We ran PBEsol+SOC on SrScSb (space group I4/mmm) and found that its N(E) within ~0.2 eV of EF is 1.301 states/eV per atom.
When HgCd3STe3 (space group P3m1) (in the unit cell of HgZn3STe3) is calculated with PBEsol, the calculated energy gap is 0.00 eV.
We ran rev-vdW-DF2 on Ti4CuAgAl6 (space group C2/m) (remark: doubtful: it includes the strain energy of another functional's geometry) and found that its E_form is -0.37 eV per atom.
When In2Al3As2Sb3 (space group R3m) ((0001) biaxial strain, ε = -1.5%) is calculated with SevenNet-0 (machine-learned potential), the atomic volume is 29.5 A^3/atom.
We ran PBEsol+DMFT on D03 Fe3Ga (space group Fm-3m) (at p = 4 GPa) and found that its largest persistent d-electron local moment in the paramagnet is 2.322 Bohr magnetons and its instantaneous d-shell moment (maximum over sites) is 2.609 Bohr magnetons.
When beta-krypton difluoride (at p = 1.5 GPa) is calculated with r²SCAN+rVV10 (remark: without LO-TO splitting), the highest-frequency Γ mode without LO–TO splitting is 529 cm-1.
We ran HSE06 on GaPO4 (space group I-4) and found that its atomic volume is 15.4 A^3/atom. Measurements on GaPO4 (P3121) find a volume of 12.60 Å³/atom (173 K, diffraction).
When Sr2YAgS4 (space group P2/m) is calculated with HSE06, the conduction-band effective mass is 0.47 m0.
We ran PET-OMat-S (machine-learned potential) on MgPd2Ga (space group Cmcm) (remark: without LO-TO splitting) and found that its highest-frequency Γ mode without LO–TO splitting is 289 cm-1.
When HfTi5C6 (space group P-3m1) is calculated with PET-OMat-S (machine-learned potential), the shear modulus (VRH average) is 161.2 GPa, the polycrystalline Young's modulus (Hill) is 395.1 GPa, the elastic stiffness c11 is 453.3 GPa, the elastic stiffness c12 is 134.5 GPa, the elastic stiffness c13 is 135.7 GPa and the elastic stiffness c33 is 439.0 GPa.
We ran HSE06 on Ca2IrCuN2 (space group Pmmm) and found that its E_form is -0.56 eV per atom.
When Na3MoO3F3 (space group R3) ((0001) biaxial strain, ε∥ = -4.5%, ε⊥ = 0) is calculated with r2SCAN, the strain energy is 25.47 meV atom⁻¹ and the direction-averaged in-plane stress σip (positive for tension) is -7.746 GPa.
We ran r²SCAN+SOC on Ca4PAsBr2 (space group P2/m) and found that its mh* (harmonic average over directions) is 0.704 m0.
We ran r2SCAN on Hg2SnGeP4 (space group I-4) and found that its calculated energy gap is 0.17 eV.
When GaAlNAs (space group P2221) is calculated with PBEsol (remark: doubtful: the average over energy may be far from the value at the Fermi level itself, and can even change the other way), the N(E) within ~0.2 eV of EF is 0.184 states/eV per atom.
When Co2MnNiB2 (space group Fmm2) is calculated with HSE06, the magnetic moment is 1.16 μ_B/atom.
When Zr4CuGa (space group I422) is calculated with LDA, the N(E) within ~0.2 eV of EF is 1.068 states/eV per atom.
When In2GaTe2Se (space group P-3m1) ((11-20) biaxial strain, ε = +1.5%) is calculated with optPBE-vdW (remark: doubtful), the N(E) within ~0.2 eV of EF is 0.469 states/eV per atom.
When rhombohedral lanthanum ferrite (space group R-3c) (uniaxially strained by -2% along [0001]) is calculated with r2SCAN, the lattice constant a is 5.636 Å, the cell parameter along the c axis is 13.17 Å, the mass per unit volume is 6.675 g/cm³, the average nearest-neighbor distance is 2.085 Å, the shortest Fe–neighbor distance in the first coordination shell is 2.006 Å and the distance from iron to the furthest atom in its first coordination sphere is 2.006 Å. Experiment gives unstrained LaFeO3 (orthorhombic, Pnma) a density of 6.63 g/cm³.
When Cu2MoBr6 (space group R-3) ((0001) biaxial strain, ε = +2.4%) is calculated with r²SCAN+D3(BJ), the magnetic moment is 0.22 μ_B/atom.
We ran r2SCAN on Mg2Hg2Se3Te (space group R3m) ((11-20) biaxial strain, ε = +2%) and found that its lattice constant a is 4.435 Å, its cell parameter along the c axis is 43.39 Å, its mass per unit volume is 5.597 g/cm³, its average nearest-neighbor distance is 2.649 Å, its shortest Se–neighbor distance in the first coordination shell is 2.601 Å and its distance from selenium to the furthest atom in its first coordination sphere is 2.715 Å.
We ran MS2 on GaBNP (space group P3m1) (remark: doubtful: it includes the strain energy of another functional's geometry) and found that its E_form is -0.10 eV per atom.
When Mn3Mo (space group Immm) ((001) biaxial strain, ε = -2.4%) is calculated with PBEsol+DMFT, the largest persistent d-electron local moment in the paramagnet is 1.399 Bohr magnetons, the instantaneous d-shell moment (maximum over sites) is 2.374 Bohr magnetons and the m*/m_band is 2.577.
When Sc2TiNbGe2 (space group P-4m2) is calculated with WC, the N(E) within ~0.2 eV of EF is 0.853 states/eV per atom.
When YZrPtPd (space group F-43m) is calculated with HSE06, the atomic volume is 19.8 A^3/atom.
When cesium hexachloroniobate(V) (CsNbCl6) (space group R-3) (at p = 8 GPa) is calculated with M06-2X, the calculated direct band gap is 6.062 eV.
We ran HSE06 on chromium tetraboride (CrB4) (space group Immm) ((001) biaxial strain, ε = -0.8%) and found that its N(E) within ~0.2 eV of EF is 0.060 states/eV per atom, its strain energy is 2.045 meV atom⁻¹ and its direction-averaged in-plane stress σip (positive for tension) is -5.847 GPa.
We ran r2SCAN on CN (space group Pnnm) (-3% biaxial strain in the (010) plane) and found that its atomic volume is 5.9 A^3/atom.
When copper sulfate (CuSO4) (space group I-4) (in the unit cell of AgSO4) is calculated with MACE-MPA-0 (machine-learned potential) (remark: doubtful: it relaxed to a cell whose proportions differ from the given one's by over 8%), the lowest optical-branch frequency at the BZ center (negative for an imaginary mode) is 114.3 cm-1.
We ran r2SCAN on ordered Cd0.5Hg0.5Se (space group Cm) and found that its atomic volume is 29.2 A^3/atom.
We ran PBEsol on Sn3Bi2Se6 (space group P-31m) and found that its θD from the mean sound velocity is 183.6 K.
When SrAl2Si2O8 (space group P-3) is calculated with HSE06, the calculated energy gap is 6.75 eV.